We ran MS-PBEl on NbRhAl2 (space group Cmmm) and found that its cell volume per atom is 15.0 Å^3/atom. We ran HISS on an Al substitutional on Cu (Al_Cu) in a sheet of Cu2CrSe4 (1 in 8) and found that its net μ_spin per cell is 2 μB and its max. atomic spin moment m_s is 2.558 μB. We ran SevenNet-l3i5 (machine-learned potential) on a neutral Co vacancy (site 4 of 4) in TiWCo8Al2 (space group P3m1) (36-atom cell, from the pure elements) and found that its energy of formation is 0.74 eV. When the (10-11) surface of MoPd4 (space group R-3m) (9.5 Å film) is calculated with EAM (force field), the surface formation energy is 1.76 J/m^2. When a Sn substitutional on Bi (Sn_Bi) in SrBi2O4 (space group R-3m) (1 in 8) is calculated with r²SCAN+rVV10 (remark: doubtful: the moment doesn't fit the electron count, so bands are partly filled on this k-mesh), the computed largest eigenvalue gap in the neighborhood of the Fermi level is 0.778 eV and the computed HOMO-LUMO gap is 0.000 eV. We ran vdW-DF2 on a Hg substitutional on Li (Hg_Li) in LiUO3 (space group R3c) (1 in 8) (remark: doubtful: it includes the strain energy of another functional's geometry) and found that its ΔE_sub is 5.74 eV. When a Na substitutional on Sr (Na_Sr) (8-fold site) in Sr3PdP4 (space group Immm) (1 in 12) is calculated with DFT-LDA, the density of electronic states g(E) within roughly 0.4 eV on either side of the Fermi level is 0.330 states/eV per atom. We ran vdW-DF2 on the (001) surface of TiMoSi (space group Pnma) (12.0 Å film) and found that its electron work function is 4.27 eV. We ran GW (G0W0 from r²SCAN) on a Mg substitutional on Li (Mg_Li) in LiCl2 (space group P-1) (1 in 8) (remark: doubtful) and found that its computed largest eigenvalue gap in the neighborhood of the Fermi level is 3.564 eV. We ran GGA-PBEsol on NaPdTl2F6 (space group I4/mmm) and found that its density of electronic states g(E) within roughly 0.4 eV on either side of the Fermi level is 0.314 states/eV per atom. We ran OFR2 on Ag substituting for As in Cu3AsS4 (space group P-43m) (1 in 4) and found that its density of electronic states g(E) within roughly 0.4 eV on either side of the Fermi level is 0.550 states/eV per atom. When Ag2CO3 (space group P21/m) is calculated with r²SCAN, the unit-cell parameter a is 3.173 angstrom, the unit cell dimension b is 9.660 angstrom and the c-axis length is 4.907 angstrom. Experimentally, it has a = 4.852, b = 9.553, c = 3.255 Å (diffraction structure refinement, on the paper's own axes). We ran r²SCAN+rVV10 on the (101) surface of Hf2Co2Au (space group P4/mbm) (10.2 Å film) and found that its density of electronic states g(E) within roughly 0.2 eV on either side of the Fermi level is 0.759 states/eV per atom. When MgAlGaO4 (space group Cm) is calculated with SevenNet-0 (machine-learned potential), the ΔE_mix vs. R3m MgAl2O4 and R3m MgGa2O4 is -16.92 meV/atom. We ran GGA-PBEsol on K2Li2TiSe4 (space group C222) and found that its strong optical absorption onset E_onset at 10 μm⁻¹ is 2.447 eV, its reflectivity at 589 nm is 23.06 %, its n(589 nm) is 2.842, its k at 589 nm is 0.122, its n(193 nm) is 1.965 and its k at 193 nm is 1.274. We ran PET-MAD-S 1.6 (machine-learned potential) on Ge9C (space group Imm2) (remark: without LO-TO splitting) and found that its highest optical phonon frequency at Γ is 602 1/cm.